formula & symmetry & case & functional & remark & result & observed \\
\hline
AgAuTa3 & I4mm & - & SOGGA & - & density of states within about 0.4 eV of the Fermi level 0.583 states/eV per atom; energy of mixing from Ta3Au2 and Ta3Ag2 in the I4/mmm structure -4.406 meV/atom & - \\
Cl2HgO2Sn2 & C2/m & - & PBEsol & - & mean electron mass 0.53 m_e & - \\
BIn3N3P & P3m1 & - & PBEsol & - & lowest optical phonon at the zone centre (negative if imaginary) 57.69 cm⁻¹ & - \\
HfS (hafnium monosulfide) & I41md & under biaxial strain of -3% in the (001) plane, other dimensions fixed & PBEsol & - & lowest optical phonon at the zone centre (negative if imaginary) 136.7 cm⁻¹ & - \\
Cd3Zn4Te7 & R3m & - & DD-r²SCANH & - & calculated band gap 1.8 eV & - \\
Au4V & I4/m & - & AM05 & not the ground state & net moment 0.4 μB/atom & saturation moment per atom 0.2 μB (approximate, one of several experimental values) \\
Ag3Al2GaS6 & P31m & - & HSE06 & - & energy of formation -0.7 eV/atom & - \\
Cs3Li3P2 & R-3m & - & WC & - & volume 31 Å³/atom & - \\
Al2CS & P-4m2 & at a pressure of 6 GPa & PBEsol & - & calculated band gap 0.3 eV & - \\
I6Mg2V & P-31m & - & rVV10 & - & energy of formation -1.2 eV/atom & - \\
ceria (cerium(IV) oxide) & Fm-3m & (110) in-plane biaxial strain of -4.5% & LDA & - & calculated smallest direct gap 2.073 eV & unstrained CeO2 (cubic fluorite, Fm-3m): smallest direct gap 3.27 eV (powder, UV-vis absorption) \\
Na2PbSnCl6 & R3 & - & B3LYP+SOC & - & calculated band gap 4.1 eV & - \\